DFT results

SrLiAs (P-6m2)
functional: hybrid DFT (HSE06)
remark: without LO-TO splitting
highest Γ-point phonon frequency: 402 cm⁻¹

MgZn2SbS4 (I-42m)
functional: DFT (PBEsol)
V/N: 22.6 Å³/atom

NaLiTe (P4$_{2}$/mmc)
functional: TPSS
V/N: 28.5 Å³/atom
experiment: NaLiTe (Pnma): volume 25.07 Å³/atom (diffraction)

IrRuCu$_{2}$Al$_{4}$ (P3m1)
functional: DFT (PBEsol)
calculated E$_{gap}$: 0.00 eV

RbNaMgO$_{2}$ (C2/c), -1.5% biaxial strain parallel to (001)
functional: TM
remark: doubtful: the cell isn't fully relaxed
V/N: 15.5 Å³/atom

Rh$_{3}$NiGa$_{2}$ (P-3m1), shear strain of +1.5% between the [0001] and [11-20] directions
functional: DFT (PBEsol)
electronic DOS in a window of about ±0.2 eV centered on the Fermi energy: 0.933 states/eV per atom
maximum atom-resolved spin moment: 0.461 μB
energy relative to the unstrained structure: 0.609 meV/atom
σ$_{shear}$: 1.010 GPa

Ar (Pm-3n), at 3 GPa
functional: HSE06+D3
length of lattice vector a: 6.180 Å
density ρ: 2.249 g/cm3
mean distance to the closest neighbouring atom: 3.181 Å
minimum first-shell distance around Ar: 3.090 Å
largest Ar–ligand distance in the first coordination shell: 3.784 Å
volumetric strain: -34.83 %
experiment: Ar (fcc, Fm-3m) at ambient pressure: density 1656 kg/m³

CaAuSb (P63mc)
functional: DFT (PBEsol)
minimum optical phonon frequency ω$_{min}$ at the Γ point (imaginary modes negative): 51.27 cm⁻¹

α-BaZrP2O8 (C2/m)
functional: MACE-MPA-0+D3(BJ) (machine-learned potential)
V/N: 15.3 Å³/atom

BaAu$_{2}$Te$_{2}$ (I4/mmm)
functional: r²SCANh
calculated E$_{g}$ (direct): 0.997 eV

TaP (P-62m)
functional: PET-OMat-S (machine-learned potential)
V/N: 18.0 Å³/atom

TaRh$_{2}$Al$_{3}$ (P4/mmm)
functional: PET-OMat-S (machine-learned potential)
V/N: 14.6 Å³/atom

SnSi$_{5}$ (I-4m2), +1.2% axial strain in the [110] direction
functional: PET-OMAD-S (machine-learned potential)
V/N: 22.2 Å³/atom

CaMn$_{2}$O$_{8}$ (P-3m1)
functional: DFT (LDA)
minimum optical phonon frequency ω$_{min}$ at the Γ point (imaginary modes negative): 63.83 cm⁻¹

LaYCu2S4 (P-3m1), +1.5% biaxial strain in the (11-20) plane
functional: TASK
calculated E$_{gap}$: 2.58 eV

Li$_{2}$Ba$_{2}$ZrS$_{5}$ (C2/m), biaxially strained by +1% in the (001) plane, cell otherwise fixed
functional: DFT (PBEsol)
remark: without LO-TO splitting
highest Γ-point phonon frequency: 441 cm⁻¹

MoAu$_{3}$ (Pmmn)
functional: DFT (r2SCAN)
remark: doubtful
V/N: 17.4 Å³/atom

GeSiN$_{2}$O (Cm), +1.5% biaxial strain parallel to (001)
functional: DFT (PBEsol)
energy relative to the unstrained structure: 4.690 meV/atom
average in-plane normal stress (+ tensile, − compressive): 3.886 GPa

Ga$_{3}$VO$_{7}$ (R3m), +2% biaxial strain parallel to (11-20)
functional: DFT (PBEsol)
V/N: 12.1 Å³/atom

VRuCoSi3 (R3m), +1% biaxial strain in the (0001) plane
functional: DFT (r2SCAN)
remark: without LO-TO splitting
highest Γ-point phonon frequency: 368 cm⁻¹

NaMgSb (P4/nmm)
functional: DFT (PBEsol)
minimum optical phonon frequency ω$_{min}$ at the Γ point (imaginary modes negative): 75.43 cm⁻¹
average κ$_{L}$ at 300 K: 2.285 W/m·K
lattice thermal conductivity perpendicular to the c axis at 300 K: 2.670 W/m·K
phonon thermal conductivity along the c-axis at 300 K: 1.516 W/m·K
mean κ$_{lat}$ of the monoisotopic crystal at T = 300 K: 2.348 W/m·K

GeCu$_{2}$O$_{4}$ (Fddd), +1% biaxial strain parallel to (110)
functional: r²SCAN+D3(BJ)-ATM
calculated E$_{g}$ (direct): 1.587 eV

Li$_{2}$AgF$_{3}$ (Immm)
functional: DFT (PBEsol)
formation enthalpy: -2.17 eV/atom

Lu$_{4}$N$_{2}$Te$_{2}$Se (C2/m)
functional: DFT (PBEsol)
calculated E$_{gap}$: 0.62 eV

ZrTa$_{2}$Pd$_{3}$Zn$_{6}$ (Imm2)
functional: vdW-DF-cx
electronic DOS in a window of about ±0.4 eV centered on the Fermi energy: 0.323 states/eV per atom

InGa2AlAs4 (I-42m)
functional: DFT (PBEsol)
minimum optical phonon frequency ω$_{min}$ at the Γ point (imaginary modes negative): 64.82 cm⁻¹

KAuSe (Cmcm)
functional: vdW-DF-C09
remark: doubtful: it relaxed to a cell whose proportions differ from the given one's by over 8%
average electron effective mass: 0.36 mₑ

ZrTe$_{2}$ (Fd-3m)
functional: DFT (PBEsol)
V/N: 29.8 Å³/atom

NaCaAt$_{3}$ (P6$_{3}$/mmc)
functional: r²SCAN+D3(BJ)-ATM
hole effective mass (harmonic mean over directions): 0.834 mₑ

Ir$_{2}$CuGa (Fm-3m), at the lattice parameters of Ir$_{2}$CuAl
functional: MS0
electronic DOS in a window of about ±0.2 eV centered on the Fermi energy: 0.974 states/eV per atom
avg. Fermi velocity v$_{F}$: 3.823 10⁵ m/s

Ta$_{2}$W$_{4}$Ti (R-3m)
functional: hybrid DFT (HSE06)
remark: without LO-TO splitting
highest Γ-point phonon frequency: 280 cm⁻¹

Ge$_{5}$Si$_{2}$C (Cmm2)
functional: DFT (LDA)
remark: without LO-TO splitting
highest Γ-point phonon frequency: 598 cm⁻¹